{"formula": "AlAg2NaBr6", "sg": "Fm-3m, No. 225", "xc": "hybrid DFT (HSE06)", "calculated E_g [eV]": 2.11}
{"formula": "Pt3Nb", "sg": "P21/m, No. 11", "case": "at 15 GPa", "xc": "SG4", "mean density of states in a window of roughly ±0.4 eV centred on E_F [states/eV per atom]": 0.498}
{"formula": "IrVGe", "sg": "P-42m, No. 111", "xc": "DFT (PBEsol)", "elastic tensor component C33 [GPa]": 256.9, "elastic tensor component C44 [GPa]": 72.41, "Poisson's ratio from the Hill-averaged bulk and shear moduli": 0.349, "longitudinal wave velocity of the polycrystalline aggregate [km/s]": 5.129, "transverse sound velocity v_t of the polycrystalline aggregate [km/s]": 2.467, "Θ_D (elastic) [K]": 325.7}
{"formula": "arsenic trichloride", "sg": "R-3, No. 148", "case": "at 4 GPa", "xc": "HSE06+D3", "remark": "without LO-TO splitting", "highest optical phonon frequency at Γ [cm^-1]": 406}
{"formula": "BiGaAg2GeO6", "sg": "C2, No. 5", "xc": "mBEEF", "calculated E_g [eV]": 2.37}
{"formula": "Zn3Mg2S2Se3", "sg": "Imm2, No. 44", "xc": "PET-OMat-S (machine-learned potential)", "Voigt–Reuss–Hill shear modulus [GPa]": 22.93, "E_Hill [GPa]": 60.40, "Poisson's ratio from the Hill-averaged bulk and shear moduli": 0.317, "longitudinal wave velocity of the polycrystalline aggregate [km/s]": 4.703, "transverse sound velocity v_t of the polycrystalline aggregate [km/s]": 2.434, "Θ_D (elastic) [K]": 283.6}
{"formula": "SrCu2O3", "sg": "Pmmn", "case": "-2% uniaxial strain along [001]", "xc": "DFT (r2SCAN)", "calculated E_g [eV]": 0.00}
{"formula": "Au3AgO4", "sg": "P1, No. 1", "xc": "DFT (LDA)", "remark": "doubtful: it includes the strain energy of another functional's geometry", "ΔE relative to the P-1 ordered structure (46% unlike pairs) [meV atom⁻¹]": 0.959}
{"formula": "spinel ZnGa2O4", "sg": "Fd-3m", "case": "+1.6% uniaxial strain along [001], other dimensions held", "xc": "hybrid DFT (HSE06)", "remark": "doubtful", "direction-averaged hole mass m_h (harmonic mean) [m₀]": 1.488}
{"formula": "AlZn4Ca2Si3", "sg": "C222, No. 21", "xc": "DFT (PBEsol)", "bulk modulus B_0 [GPa]": 73}
{"formula": "AlZn7Eu2", "sg": "P-4m2, No. 115", "case": "+1% uniaxial strain along [110]", "xc": "DFT (r2SCAN)", "magnetic moment per atom [μB per atom]": 1.41}
{"formula": "Ca2Cs2AsSb", "sg": "P4mm, No. 99", "case": "on the lattice of Cs2Sr2AsSb", "xc": "PBEsol+D3(BJ)+U+SOC", "remark": "doubtful", "direction-averaged hole mass m_h (harmonic mean) [m₀]": 1.239}
{"formula": "ScCa3NSb2", "sg": "Immm, No. 71", "case": "+1% uniaxial strain along [010]", "xc": "DFT (r2SCAN)", "ΔE vs. the undeformed cell [meV atom⁻¹]": 0.907, "σ (uniaxial, tension positive) [GPa]": 1.236}
{"formula": "IrBaSiO6", "sg": "P312, No. 149", "case": "+4.5% shear strain between [0001] and [11-20]", "xc": "v2-sregTM", "magnetic moment per atom [μB per atom]": 0.29}
{"formula": "Zn4La4SiGe3", "sg": "C2, No. 5", "xc": "DFT (PBEsol)", "cell length a [Å]": 6.026, "length of lattice vector b [Å]": 14.61, "lattice constant c [Å]": 6.026, "calculated density [g/cc]": 6.655, "nearest-neighbor distance averaged over all atoms [Å]": 2.693, "interaxial angle β in the conventional cell [degrees]": 90.22}
{"formula": "Au3PS4", "sg": "I-42m, No. 121", "xc": "DFT (PBEsol)", "ΔH_f [eV/atom]": 0.03}
{"formula": "MgMnCoPt", "sg": "P-42m", "case": "+2% biaxial strain in the (100) plane, other dimensions held", "xc": "r2SCAN+rVV10", "magnetic moment per atom [μB per atom]": 1.33}
{"formula": "ZrNi2Cd5", "sg": "I4/mmm", "case": "on the lattice of ZrNi2Al5", "xc": "PBEsol+DMFT", "calculated E_g [eV]": 0.00}
{"formula": "La8IrRuZn6", "sg": "Cmmm", "case": "at 3 GPa", "xc": "PET-OMAD-S (machine-learned potential)", "remark": "doubtful: it relaxed to a cell whose proportions differ from the given one's by over 8%", "atomic volume [Å^3/atom]": 23.1}
{"formula": "Si3As4", "sg": "P-43m, No. 215", "case": "-3% uniaxial strain along [111]", "xc": "PBE0", "calculated min. direct gap [eV]": 1.454}
{"formula": "FeB", "sg": "Pnma", "case": "spins parallel", "experiment": "FeB (Pnma): ordered moment 1.1 μB (for Fe, 4 K, magnetisation)", "xc": "DFT (LDA)", "largest atomic spin magnetic moment [μ_B]": 1.066}
{"formula": "wurtzite magnesium telluride", "sg": "P63mc, No. 186", "xc": "WC", "electron band mass [m₀]": 0.17}
{"formula": "Ca4SSe3", "sg": "Cmmm", "xc": "DFT (r2SCAN)", "Θ_D (elastic) [K]": 367.2}
{"formula": "CuNCO", "sg": "P21/m, No. 11", "case": "-1.5% biaxial strain in the (001) plane", "xc": "TPSSh", "calculated min. direct gap [eV]": 3.888}